Calculations on the Ba-Ca-Sn compound BaCa2Sn [Cmcm, orthorhombic] ((001) biaxial strain, ε = -0.8%) with r2SCAN+D3(BJ)-ATM+SOC yield a D(E) averaged from about 0.2 eV below to about 0.2 eV above EF of 0.355 states/eV per atom, an energy difference ΔE with respect to the unstrained lattice of 0.268 meV/atom and a mean in-plane stress (negative in compression) of -0.303 GPa.
With hybrid DFT (HSE06), we obtain for the Hf-Nb-In compound HfNb2In [P4/mmm, tetragonal] a D(E) averaged from about 0.2 eV below to about 0.2 eV above EF of 0.706 states/eV per atom.
With hybrid DFT (HSE06), we obtain for Cd2Zn2S3Se [P4/mmm, tetragonal] a D(E) averaged from about 0.2 eV below to about 0.2 eV above EF of 0.030 states/eV per atom.
With PBEsol+SOC, we obtain for Co [Fm-3m, cubic] a D(E) averaged from about 0.2 eV below to about 0.2 eV above EF of 1.151 states/eV per atom, a maximum site-projected spin moment of 1.624 μB and a max. abs. orbital moment on a single atom of 0.068 μB. In the lab, Co (cubic close-packed (fcc), nanocrystalline, Fm-3m) shows an ordered moment of 1.8 μB (film, 21.6 nm, for Co, 300 K, SQUID magnetometry).
Calculations on PuNTe [P4/nmm, tetragonal] with MS0 yield a D(E) averaged from about 0.2 eV below to about 0.2 eV above EF of 1.470 states/eV per atom, a spin polarization ratio near the Fermi energy of 76.89 % and a maximum site-projected spin moment of 3.974 μB.
With hybrid DFT (HSE06), we obtain for AgGe2As3 [Imm2, orthorhombic] a D(E) averaged from about 0.2 eV below to about 0.2 eV above EF of 0.090 states/eV per atom.
Calculations on Ag2EuGeSi [I4mm, tetragonal] with PBEsol+SOC yield a D(E) averaged from about 0.2 eV below to about 0.2 eV above EF of 1.146 states/eV per atom, a maximum site-projected spin moment of 6.423 μB and a max. abs. orbital moment on a single atom of 0.499 μB.
Calculations on the Ti-Ag-Al compound TiAg2Al5 [I4/mmm, tetragonal] with HSE12 yield a D(E) averaged from about 0.2 eV below to about 0.2 eV above EF of 0.180 states/eV per atom.
With WC, we obtain for the Mg-Cu compound Mg2Cu [P-3m1, trigonal] a D(E) averaged from about 0.2 eV below to about 0.2 eV above EF of 0.364 states/eV per atom.
With r2SCAN+SOC, we obtain for Zr2W2N3 (zirconium tungsten nitride) [C2/m, monoclinic] (-0.8% [100] uniaxial strain) a D(E) averaged from about 0.2 eV below to about 0.2 eV above EF of 0.247 states/eV per atom.
Calculations on the Nb-Ru-Co-Ti compound NbRuCoTi [F-43m, cubic] with hybrid DFT (HSE06) (remark: not the ground state) yield a D(E) averaged from about 0.2 eV below to about 0.2 eV above EF of 0.275 states/eV per atom, a spin polarization ratio near the Fermi energy of 11.75 % and a maximum site-projected spin moment of 1.830 μB.
Calculations on Mn2Fe3Pt2Ni3 [P4/mmm] with DFT (r2SCAN) (remark: not the ground state) yield a D(E) averaged from about 0.2 eV below to about 0.2 eV above EF of 0.588 states/eV per atom, a spin polarization ratio near the Fermi energy of -49.81 % and a maximum site-projected spin moment of 3.733 μB.
With DFT-PBEsol, we obtain for the Rb-Al-In compound Rb4Al5In [Imm2, orthorhombic] a D(E) averaged from about 0.2 eV below to about 0.2 eV above EF of 0.098 states/eV per atom.
With DFT (r2SCAN), we obtain for CaLaPd2Si4 (calcium lanthanum palladium silicide) [Amm2, orthorhombic] a D(E) averaged from about 0.2 eV below to about 0.2 eV above EF of 0.391 states/eV per atom, a Voigt–Reuss–Hill shear modulus of 45.64 GPa, an aggregate Young's modulus Y (VRH) of 119.1 GPa, a Poisson's ratio (Hill) of 0.305, a longitudinal acoustic velocity (polycrystalline average) of 5.464 km s⁻¹ and a transverse elastic wave velocity in the polycrystal of 2.893 km s⁻¹.
With OFR2, we obtain for the Ba-Ir-In compound BaIrIn2 [Cmcm, orthorhombic] a D(E) averaged from about 0.2 eV below to about 0.2 eV above EF of 0.512 states/eV per atom.
Calculations on SrLi2Au2Al2 [R-3m] (on the lattice of SrMg2Au2Al2) with WC yield a D(E) averaged from about 0.2 eV below to about 0.2 eV above EF of 0.523 states/eV per atom.
Calculations on the Pt-Zn-Pb compound Pt2ZnPb2 [P-3m1, trigonal] with hybrid DFT (HSE06) yield a D(E) averaged from about 0.2 eV below to about 0.2 eV above EF of 0.356 states/eV per atom.
With WC, we obtain for the Mg-Ag-Zn compound MgAg2Zn [P4/mmm, tetragonal] (cell parameters taken from MgAg2Sn) a D(E) averaged from about 0.2 eV below to about 0.2 eV above EF of 0.317 states/eV per atom.
With HSE03, we obtain for ZrSe (zirconium selenide) [P63/mmc, hexagonal] a D(E) averaged from about 0.2 eV below to about 0.2 eV above EF of 0.245 states/eV per atom and an average electron speed at the Fermi level of 5.246 10⁵ m/s.
With SCAN+rVV10, we obtain for ZrTa4Mo [Amm2] a D(E) averaged from about 0.2 eV below to about 0.2 eV above EF of 1.295 states/eV per atom.
With DFT-PBEsol, we obtain for the La-Ni-Rh-Sn compound LaNiRhSn2 [P4/nmm, tetragonal] (under biaxial strain of -4.5% in the (001) plane, other dimensions fixed) (remark: doubtful) a D(E) averaged from about 0.2 eV below to about 0.2 eV above EF of 0.485 states/eV per atom.
Calculations on MnIrO4 (manganese iridium oxide) [P2/m, monoclinic] ((100) biaxial strain, ε = -1%) with rVV10 yield a D(E) averaged from about 0.2 eV below to about 0.2 eV above EF of 0.490 states/eV per atom, a spin polarization ratio near the Fermi energy of 47.06 %, a maximum site-projected spin moment of 2.597 μB, an energy difference ΔE with respect to the unstrained lattice of 2.265 meV/atom and a mean in-plane stress (negative in compression) of -3.174 GPa.
Calculations on the Ta-Pd compound TaPd7 [Fm-3m, cubic] with DFT-PBEsol yield a D(E) averaged from about 0.2 eV below to about 0.2 eV above EF of 0.840 states/eV per atom.
With DFT (LDA), we obtain for L12 Pt3Ti (remark: doubtful) a D(E) averaged from about 0.2 eV below to about 0.2 eV above EF of 0.484 states/eV per atom.
With DFT (LDA), we obtain for the V-Ni compound VNi7 [Fm-3m, cubic] a D(E) averaged from about 0.2 eV below to about 0.2 eV above EF of 1.414 states/eV per atom, a spin polarization ratio near the Fermi energy of -21.96 % and a maximum site-projected spin moment of 0.333 μB.
Calculations on TiSe2 [P63mc] (-1% biaxial strain in the (0001) plane) with MS1 yield a D(E) averaged from about 0.2 eV below to about 0.2 eV above EF of 0.251 states/eV per atom.
With DFT (r2SCAN), we obtain for the Fe-Ni compound Fe7Ni [Cmmm, orthorhombic] a D(E) averaged from about 0.2 eV below to about 0.2 eV above EF of 0.724 states/eV per atom, a spin polarization ratio near the Fermi energy of -60.85 % and a maximum site-projected spin moment of 2.717 μB.
Calculations on V2FeTeSe5 [Cm, monoclinic] (cell parameters taken from FeV2TeS5) with r2SCAN+rVV10 yield a D(E) averaged from about 0.2 eV below to about 0.2 eV above EF of 0.240 states/eV per atom, a spin polarization ratio near the Fermi energy of -8.15 % and a maximum site-projected spin moment of 2.616 μB.
With DFT (LDA), we obtain for ZrSeTe [P21/m, monoclinic] (P = 2 GPa) a D(E) averaged from about 0.2 eV below to about 0.2 eV above EF of 0.240 states/eV per atom.
With r2SCAN+rVV10, we obtain for the Ti-Ga compound Ti3Ga [Cmcm, orthorhombic] (cell parameters taken from Ti3Pb) (remark: doubtful: the average over energy may be far from the value at the Fermi level itself, and can even change the other way) a D(E) averaged from about 0.2 eV below to about 0.2 eV above EF of 0.897 states/eV per atom.
Calculations on the Cr-Co compound CrCo4 [I4/m, tetragonal] with WC (remark: doubtful: the run may have ended in a false, metastable or unconverged electronic or spin state) yield a D(E) averaged from about 0.2 eV below to about 0.2 eV above EF of 1.863 states/eV per atom and a maximum site-projected spin moment of 0.000 μB.
Calculations on TiMo3N4 (titanium molybdenum nitride) [P2/m, monoclinic] with DFT-PBEsol yield a D(E) averaged from about 0.2 eV below to about 0.2 eV above EF of 0.428 states/eV per atom.